Computed values

In experiments on CaZnF4 (I41/a), the volume is 13.00 Å³/atom (diffraction). Within PET-OMat-S+D3(BJ) (machine-learned potential), CaZnF₄ in I4₁/amd is found to have an atomic volume of 12.2 Å^3/atom.